First-principles data

- LiF (Fm-3m), -0.5% uniaxial strain along [001]: PBE density 2.581 g/cm³, mean nearest-neighbour distance 2.019 Å, smallest first-neighbour distance of lithium 2.019 Å, maximum first-shell Li–neighbour separation r$_{max}$ 2.033 Å, average strain perpendicular to the loading direction 0.146 %; vs observed: unstrained LiF (cubic, Fm-3m): density 2.64 g/cm³ (298 K)
- LaTaO$_{4}$ (lanthanum tantalate) (I-4m2), -0.5% [110] uniaxial strain: PBEsol atomic volume 16.0 A^3/atom; vs observed: unstrained LaTaO4 (Cmc21): volume 13.72 Å³/atom (diffraction)
- In$_{2}$GeSiO$_{7}$ (Cm): PBEsol calculated band gap E$_{g}$ 2.06 eV
- Li16Sb2N8O (R-3), at 6 GPa: WC calculated min. direct gap 2.602 eV
- PbSnSi$_{2}$Ge$_{4}$ (Fmm2), -4.5% biaxial strain parallel to (001): GFN1-xTB (tight binding) atomic volume 25.5 A^3/atom
- Sn$_{3}$PbO$_{4}$, 2D slab: PBEsol (remark: doubtful) IP 4.77 eV
- NbTa$_{2}$Si$_{6}$ (C222), +1% biaxial strain parallel to (001): PBE density of electronic states g(E) within roughly 0.2 eV on either side of the Fermi level 0.339 states/eV per atom, energy relative to the unstrained structure 3.482 meV per atom, average in-plane normal stress (+ tensile, − compressive) 3.851 GPa
- Mo$_{2}$Al$_{3}$ (Fmmm): EAM (force field) (remark: doubtful: it relaxed to a cell whose proportions differ from the given one's by over 8%) minimum optical phonon frequency ω$_{min}$ at the Γ point (imaginary modes negative) -38.48 cm-1
- BSb (boron antimonide), 2D slab, in-plane ε$_{xx}$ = ε$_{yy}$ = +2%: PBEsol calculated min. direct gap 0.362 eV
- InAl3As3Sb (Ima2): PBE calculated band gap E$_{g}$ 0.64 eV
- PtSn$_{3}$Se$_{8}$ (P-3m1): LDA (remark: doubtful: it includes the strain energy of another functional's geometry) formation enthalpy -0.34 eV/atom
- Li$_{8}$GeO$_{6}$ (P6$_{3}$cm): WC calculated band gap E$_{g}$ 3.63 eV